Simulation summary

| crystal | space group | system | functional | remark | result | experimental value |
|---|---|---|---|---|---|---|
| magnesium acetylide (MgC₂) | P4₂/mnm | Te_{Mg} center, with 25% tellurium | HSEsol | - | theoretical largest energy gap near the Fermi level 0.459 eV; theoretical energy separation between the highest filled and lowest empty states 0.459 eV | - |
| rubidium palladium mercury chloride Rb₂PdHg₂Cl₈ | C2/m | - | DD-RSH-CAM | - | theoretical largest energy gap near the Fermi level 5.989 eV; theoretical energy separation between the highest filled and lowest empty states 5.989 eV | - |
| Zr₂La₂O₅Te₂ | I4/mmm | neutral V_{O} center (2-fold site), 33-atom supercell | PBEsol | - | theoretical largest energy gap near the Fermi level 0.511 eV; theoretical energy separation between the highest filled and lowest empty states 0.511 eV | - |
| Sn₃Si₅Ge₈ | I4̄ | Al_{Si} center (site 3 of 3), 1 of 10 replaced | HSE06 | - | theoretical largest energy gap near the Fermi level 0.822 eV; theoretical energy separation between the highest filled and lowest empty states 0.000 eV | - |
| Ba2WO5 | Pnma | Rb substituting for Ba (site 1 of 2), 1 in 8 | PBEsol | - | theoretical largest energy gap near the Fermi level 2.863 eV; theoretical energy separation between the highest filled and lowest empty states 0.000 eV | undoped Ba2WO5 (Pnma): band gap = 3.9 eV (powder, UV-vis diffuse reflectance) |
| CaGe₂O₅ | Pbam | Sn_{Ge} center (6-fold site), 1 of 8 replaced | PBEsol+D3(BJ) | - | theoretical largest energy gap near the Fermi level 2.847 eV; theoretical energy separation between the highest filled and lowest empty states 2.847 eV | - |
| Al₂In₂P₃As | P3m1 | Si_{Al} center (next to 1 As and 3 P), 1 of 8 replaced | DD-r2SCANH | doubtful | theoretical largest energy gap near the Fermi level 0.666 eV; net spin magnetisation per cell 0.500 μ_B; largest local magnetic moment (spin contribution) 0.080 μ_B | - |
| CaMgTi2O6 | R3 | - | r2SCAN+D3(BJ)-ATM | - | theoretical largest energy gap near the Fermi level 4.008 eV; theoretical energy separation between the highest filled and lowest empty states 4.008 eV | - |
| magnesium mercury zinc sulfide Mg₂HgZnS₄ | P3m1 | neutral Fᵢ center, 32-atom supercell | HSE06 | - | theoretical largest energy gap near the Fermi level 2.337 eV; theoretical energy separation between the highest filled and lowest empty states 0.000 eV | - |
| lead cadmium tin telluride Pb₃CdSn₃Te₇ | P1 | neutral Te_{Sn} center (site 3 of 3), 28-atom supercell | WC | - | theoretical largest energy gap near the Fermi level 0.248 eV; theoretical energy separation between the highest filled and lowest empty states 0.248 eV | - |
| silver gallium platinum oxide AgGaPtO₄ | Imma | - | MN12-SX | - | theoretical largest energy gap near the Fermi level 2.242 eV; theoretical energy separation between the highest filled and lowest empty states 2.242 eV | - |
| Pb₂UTeO₈ | P2₁/c | neutral V_{O} center (site 1 of 4), 24-atom supercell | r2SCAN | - | theoretical largest energy gap near the Fermi level 1.218 eV; theoretical energy separation between the highest filled and lowest empty states 1.218 eV | - |
| titanium trichloride (TiCl₃) | C2/c | - | HSE06+D3(BJ) | doubtful | theoretical largest energy gap near the Fermi level 1.941 eV | - |
| SnPb₅S₂Te₄ | Pm | neutral S_{Te} center (site 1 of 4), 24-atom supercell | HSE06 | - | theoretical largest energy gap near the Fermi level 0.840 eV; theoretical energy separation between the highest filled and lowest empty states 0.840 eV | - |
| In₂PAs | Cc | neutral V_{In} center (site 2 of 4), 32-atom supercell | SCAN | - | theoretical largest energy gap near the Fermi level 0.446 eV; theoretical energy separation between the highest filled and lowest empty states 0.000 eV | - |
| Bi3TaO7 | C2221 | Mo substituting for Ta, 1 in 4 | r2SCAN | - | theoretical largest energy gap near the Fermi level 1.213 eV; theoretical energy separation between the highest filled and lowest empty states 0.565 eV | - |
| NbMo2Se6 | - | neutral Nb-on-Mo antisite (site 2 of 2) in a sheet, 27-atom cell | r2SCAN+D3(BJ) | doubtful: the moment doesn't fit the electron count, so bands are partly filled on this k-mesh | theoretical largest energy gap near the Fermi level 0.821 eV; theoretical energy separation between the highest filled and lowest empty states 0.000 eV | - |
| ScSbO₄ | P2₁/c | neutral V_{O} center (next to 2 Sb and 1 Sc), 24-atom supercell | LAK | - | theoretical largest energy gap near the Fermi level 2.160 eV; theoretical energy separation between the highest filled and lowest empty states 2.160 eV | - |
| barium aluminum niobate (Ba₂AlNbO₆) | Fm3̄m | Bi_{Nb} center, 1 of 4 replaced | HSE06 | - | theoretical largest energy gap near the Fermi level 3.450 eV; theoretical energy separation between the highest filled and lowest empty states 3.450 eV | - |
| rhombohedral BiFeO3 | R3c | Ta substituting for Fe, 1 in 6 | HSE06 | doubtful: the result may owe much to the strain of another method's geometry | theoretical largest energy gap near the Fermi level 1.326 eV; theoretical energy separation between the highest filled and lowest empty states 0.772 eV | - |
| calcium zinc fluoride CaZn₃F₈ | Cm | neutral V_{F} center (site 2 of 8), 36-atom supercell | HSE03 | - | theoretical largest energy gap near the Fermi level 4.007 eV; theoretical energy separation between the highest filled and lowest empty states 0.968 eV; net spin magnetisation per cell 1 μ_B; largest local magnetic moment (spin contribution) 0.107 μ_B | - |
| cadmium mercury zinc telluride Cd₃Hg₄ZnTe₈ | Pm | - | r2SCAN+D4 | - | theoretical largest energy gap near the Fermi level 0.223 eV; theoretical energy separation between the highest filled and lowest empty states 0.223 eV | - |
| Al₂GaAs₂Sb | Imm2 | Si_{Ga} center, 1 of 9 replaced | r2SCAN | - | theoretical largest energy gap near the Fermi level 0.986 eV; theoretical energy separation between the highest filled and lowest empty states 0.000 eV | - |
| barium lead osmium oxide BaPbOsO₆ | P312 | neutral Oᵢ center, 27-atom supercell | HSE06 | - | theoretical largest energy gap near the Fermi level 1.075 eV; theoretical energy separation between the highest filled and lowest empty states 1.075 eV | - |
| hexagonal lanthanum bromide | - | - | GW (G₀W₀@r2SCAN) | - | theoretical largest energy gap near the Fermi level 5.918 eV; theoretical energy separation between the highest filled and lowest empty states 5.918 eV | band gap = 5.9 eV |
| strontium calcium lead sulfide Sr₂CaPbS₄ | P2/m | neutral V_{S} center (next to 1 Ca, 2 Pb and 3 Sr), 32-atom supercell | LMBJ | - | theoretical largest energy gap near the Fermi level 1.557 eV; theoretical energy separation between the highest filled and lowest empty states 1.557 eV | - |
| magnesium silver titanium selenide MgAg₂TiSe₄ | I4̄ | - | PBE0 | - | theoretical largest energy gap near the Fermi level 2.742 eV; theoretical energy separation between the highest filled and lowest empty states 2.742 eV | - |
| barium strontium niobium oxide Ba₃SrNb₂O₉ | P3̄m1 | - | HISS | - | theoretical largest energy gap near the Fermi level 5.333 eV; theoretical energy separation between the highest filled and lowest empty states 5.333 eV | - |
| Ga2Te5 | I4/m | Nb substituting for Ga, 12.5% Nb | DD-r2SCANH | - | theoretical largest energy gap near the Fermi level 0.872 eV; theoretical energy separation between the highest filled and lowest empty states 0.872 eV; net spin magnetisation per cell 2 μ_B; largest local magnetic moment (spin contribution) 1.403 μ_B | Ga2Te5 (I4/m): smallest direct gap = 1.36 eV (film, optical absorption corrected for scattering) |
| cadmium mercury telluride CdHgTe₂ | P2₁/c | - | evGW0@r2SCAN | - | theoretical largest energy gap near the Fermi level 1.448 eV; theoretical energy separation between the highest filled and lowest empty states 1.448 eV | - |
| titanite-type AlCaSiO₄F | - | Bi_{Si} center, 1 of 4 replaced | PBEsol | - | theoretical largest energy gap near the Fermi level 2.716 eV; theoretical energy separation between the highest filled and lowest empty states 0.209 eV | - |
| lithium scandium rhodium antimonide LiScRhSb | F4̄3m | neutral Rh_{Li} center, 64-atom supercell | HSE06 | doubtful | theoretical largest energy gap near the Fermi level 0.687 eV; theoretical energy separation between the highest filled and lowest empty states 0.687 eV | - |